Compound, Space group, experimental value, Theory, Result
chalcopyrite AgAlS2, -, volume = 20.80 Å³/atom (diffraction), r²SCAN, mean atomic volume 21.2 Å^3/atom
NaTl2YCl6, I4/m, -, HSE06, calculated minimum direct energy gap 5.22 eV
K8Sb2O9, C2/m, -, r²SCAN, enthalpy of formation -1.63 eV/atom
La3Al2Ge2, Immm, -, PBE, magnetic moment 0.00 μB per atom